Computed values

At the DFT (PBE) level, LaPd2Ge2 [I4/mmm] shows a volume of 20 Å³/atom. At the PET-OMat-S (machine-learned potential) level, half-Heusler TiPdGe shows a volume of 18 Å³/atom. In the lab, TiPdGe (P-62m) shows a volume of 15.52 Å³/atom (293 K, diffraction). At the PET-OMAD-S (machine-learned potential) level, half-Heusler TiRhSb [F-43m] shows a volume of 19 Å³/atom. At the PET-OMAD-S (machine-learned potential) level, IrO2 [P42/mnm] (at 1.5 GPa) shows a volume of 10 Å³/atom. Measurements on IrO2 (P42/mnm) at ambient pressure find a volume of 10.68 Å³/atom (diffraction). According to DFT (PBE), rock-salt PbS has a volume of 27 Å³/atom. As measured, PbS (Fm-3m) has a volume of 26.15 Å³/atom (diffraction). At the PET-OMat-S (machine-learned potential) level, half-Heusler ScNiSb shows a volume of 19 Å³/atom. At the Stillinger-Weber (force field) level, Zn2STe [P3m1] ((0001)-plane biaxial strain: +2%) shows a volume of 25 Å³/atom. According to DFT (PBE), AlB2-type TiB2 [P6/mmm] has a volume of 9 Å³/atom. In the lab, it shows a volume of 8.59 Å³/atom (diffraction). At the DFT-LDA level, ThCr2Si2-type ScCo2Si2 shows a volume of 13 Å³/atom. At the PET-OMAD-S (machine-learned potential) level, rock-salt InN [Fm-3m] shows a volume of 13 Å³/atom. Measurements on InN (P63mc) find a volume of 15.39 Å³/atom (diffraction). According to DFT (PBE), perovskite KMgF3 [Pm-3m] has a volume of 13 Å³/atom. As measured, it has a volume of 12.70 Å³/atom (diffraction). According to r2SCAN meta-GGA, NaAu [Fd-3m] has a volume of 20 Å³/atom. At the PET-OMat-S (machine-learned potential) level, zinc-blende ZnO shows a volume of 12 Å³/atom. When ZnO (P63mc) is measured, the volume is 11.80 Å³/atom (diffraction). According to DFT (PBE), GaAs (at 6 GPa) has a volume of 22 Å³/atom. As measured, GaAs (F-43m) at ambient pressure has a volume of 22.59 Å³/atom (diffraction). At the DFT-LDA level, NbFeSb [F-43m] (at 3 GPa) shows a volume of 16 Å³/atom. According to DFT-LDA, B32 NaIn has a volume of 23 Å³/atom. As measured, NaIn (Fd-3m) has a volume of 24.63 Å³/atom (diffraction). According to DFT (PBEsol), AuIn2 [Fm-3m] (under uniaxial strain of +0.5% in the [001] direction) has a volume of 23 Å³/atom. Experiment gives unstrained AuIn2 (Fm-3m) a volume of 22.91 Å³/atom (diffraction). At the DFT-LDA level, ZrSiC2 [R3m] shows a volume of 13 Å³/atom. At the RPBE level, ScAlN2 [P4/nmm] ((001)-plane biaxial strain: +1.6%) shows a volume of 11 Å³/atom. According to DFT (PBE), zinc-blende AlP has a volume of 21 Å³/atom. According to PET-MAD-S 1.6+D3(BJ) (machine-learned potential), Cs3Bi [Fm-3m] has a volume of 49 Å³/atom. According to DFT (PBEsol), HfV2B6 [R-3m] has a volume of 8 Å³/atom. According to PET-MAD-S 1.6 (machine-learned potential), MgO has a volume of 9 Å³/atom. Experiment gives it a volume of 9.34 Å³/atom (diffraction). At the DFT (PBE) level, LaNi2B2C [I4/mmm] shows a volume of 12 Å³/atom.